{"compound": "MnCo₃", "space_group": "#187", "system": "(112̄0) face, 4.9 Å film", "method": "HSE06", "remark": "doubtful: the cells may differ in a second way, such as a distortion that only some of them made, so their differences needn't come from the stated change", "maximum atom-resolved spin moment [Bohr magnetons]": 4.138}
{"compound": "Cu₁₁In₉", "space_group": "#10", "system": "Zn-on-In substitution (site 1 of 5), 1 in 18", "method": "MACE-MPA-0 (machine-learned potential)", "energy of substitution [eV]": -0.30}
{"compound": "Sc3HfAl8", "space_group": "P3m1", "system": "neutral C interstitial, 36-atom cell", "method": "optPBE-vdW", "density of states within about 0.4 eV of the Fermi energy [states/eV per atom]": 0.488}
{"compound": "Ta₄GeS₇", "space_group": "#160", "system": "far pair", "method": "OFR2", "density of states within about 0.4 eV of the Fermi energy [states/eV per atom]": 0.525}
{"compound": "Mo₂CSi", "space_group": "#187", "system": "(112̄0) face, 4.4 Å film", "method": "r²SCAN+SOC", "vacuum work function [eV]": 4.21}
{"compound": "AuAg8", "system": "(110) film, about 12 Å thick ({100} on the underlying cubic axes)", "method": "PBEsol", "cell length a [Å]": 4.066, "b-axis length [Å]": 12.15, "⟨d_NN⟩ [Å]": 2.845, "out-of-plane distance between the outermost atoms [Å]": 10.07}
{"compound": "Zr₂In", "space_group": "#194", "system": "(112̄0) face, 10.0 Å film", "method": "PET-OMAD-S (machine-learned potential)", "surface energy [J m-2]": 1.54}
{"compound": "MoCo₅", "space_group": "#189", "system": "(101̄0) face, 11.3 Å film", "method": "PBEsol", "density of states within about 0.2 eV of the Fermi energy [states/eV per atom]": 1.308, "DOS spin polarization near E_F [%]": -34.40, "maximum atom-resolved spin moment [Bohr magnetons]": 1.508}
{"compound": "Pd₂SeS", "space_group": "#77", "method": "vdW-DF-cx", "remark": "doubtful: it includes the strain energy of another functional's geometry", "E_form [eV/atom]": -0.33}
{"compound": "In₄PAsSb₂", "space_group": "#156", "system": "(112̄0) face, 6.6 Å film", "method": "HISS+SOC", "calculated E_g (direct) [eV]": 1.492}
{"compound": "MgGa₂Se₂Te₂", "space_group": "#1", "system": "Ca-on-Mg substitution, 1 in 5", "method": "r²SCAN+rVV10", "remark": "doubtful: it includes the strain energy of another functional's geometry", "energy of substitution [eV]": -0.91}
{"compound": "Sc₄PtAu₂Zn", "space_group": "#166", "system": "(112̄0) face, 11.7 Å film", "method": "r2SCAN", "surface energy [J m-2]": 1.28}
{"compound": "Zr₂Sn", "space_group": "#194", "system": "(101̄0) face, 8.7 Å film", "method": "HISS", "density of states within about 0.2 eV of the Fermi energy [states/eV per atom]": 0.540}
{"compound": "CaIrO3-type magnesium metagermanate", "measured": "MgGeO3 (Pbca): optical gap 5.68 eV (polycrystal, 295 K, diffuse reflectance)", "method": "r²SCAN+rVV10", "calculated electronic band gap [eV]": 3.69}
{"compound": "In2Te3", "space_group": "C2/m", "system": "sheet, 2 layers", "method": "optPBE-vdW", "EA [eV]": 4.34}
{"compound": "Al₂InB₃P₃Sb₃", "space_group": "#157", "method": "PET-OMAD-S (machine-learned potential)", "K_0 [GPa]": 83}
{"compound": "Ti₃Cu₂AgAl₉", "space_group": "#146", "method": "r2SCAN", "cell volume per atom [Å³ per atom]": 16.9}
{"compound": "Pt₃Ag₂Cu₂", "space_group": "#12", "method": "EAM (force field)", "cell volume per atom [Å³ per atom]": 14.1}
{"compound": "Mg₃Cd₅Si₄", "space_group": "#215", "method": "PBEsol", "E_form [eV/atom]": 0.04}
{"compound": "PtSe₂ (platinum(IV) selenide)", "space_group": "#205", "method": "PBEsol", "E_form [eV/atom]": -0.24}
{"compound": "WMnFe₄", "space_group": "#216", "system": "Mo-on-W substitution, 1 in 4", "method": "r2SCAN", "remark": "doubtful", "density of states within about 0.4 eV of the Fermi energy [states/eV per atom]": 0.591, "DOS spin polarization near E_F [%]": -1.34, "total magnetic moment per cell [Bohr magnetons]": 48.32, "maximum atom-resolved spin moment [Bohr magnetons]": 3.589}
{"compound": "CuIn₂AsS₂", "space_group": "#119", "system": "(100) face, 4.1 Å film", "method": "r²SCAN+D3(BJ)", "E_vac − E_VBM [eV]": 5.16}
{"compound": "PtPd2Ge4", "space_group": "R-3m", "system": "(11-20) surface, 9.8 Å film", "method": "HSE06", "density of states within about 0.2 eV of the Fermi energy [states/eV per atom]": 0.287}
{"compound": "Mn2FeGa", "space_group": "F-43m", "system": "(110) surface, 4.0 Å film", "method": "LDA", "total magnetic moment per atom [μB/atom]": 2.19}